Compound, Symmetry, Case, expt., Theory, Volume [Å³/atom]
trigonal Ge2Te3, P-31m, -, -, r2SCANh, 30.7
Cu2ZnIn2S5, Cm, -, -, r²SCAN, 20.9
tetragonal BiIn7As8S32, I-4, -, -, HSEsol, 25.8
triclinic Ca2Mo3O8, P-1, -, -, r2SCAN+U+rVV10, 13.3
tetragonal Ti2VPd, P42/mmc, -, -, r²SCAN, 15.3
AgZn2BO4, I-42m, -, -, r2SCANh, 10.3
orthorhombic Tb3NS3, Pnma, -, -, r2SCAN+rVV10, 20.9
tetragonal TmCu2Si2, I4/mmm, -, -, r²SCAN, 15.2
stannite-type Cu2ZnGeS4, -, -, -, HSE06+D3, 18.1
tetragonal Na7Ti16O32, I-42m, -, -, r²SCAN, 11.6
monoclinic LaAu11Ga, C2/m, -, -, r²SCAN, 19.1
Hf14ZrReO32, P1, -, -, r²SCAN, 11.6
FeZn7, Fm-3m, -, -, r²SCAN, 13.6
monoclinic AgZnInTe3, Cm, -, -, r²SCAN, 32.2
rock-salt HfN, Fm-3m, no spin, HfN (Fm-3m): volume 11.53 Å³/atom (diffraction), r²SCAN, 11.6
orthorhombic Ca4Ag3In, Pmm2, -, -, r²SCAN, 27.6
monoclinic Zn15TlSi16As16P16, C2, -, -, r2SCANh, 20.3
elpasolite Cs2LiLaCl6, -, -, -, r2SCAN+rVV10, 29.9
monoclinic NaHgGe, P21/c, -, -, r²SCAN, 23.5
MoFe2 Laves phase, P63/mmc, -, -, r²SCAN, 13.0
tetragonal Sc2Te, P4/nmm, -, -, r2SCAN+rVV10, 22.6
CsMgScSe3, Cmcm, -, -, HSE06, 29.8
BaOs4Sb12, Im-3, no spin, -, r²SCAN, 24.4
monoclinic Fe2Te4O11, P21/c, -, volume 14.27 Å³/atom (diffraction), r2SCAN+U, 14.5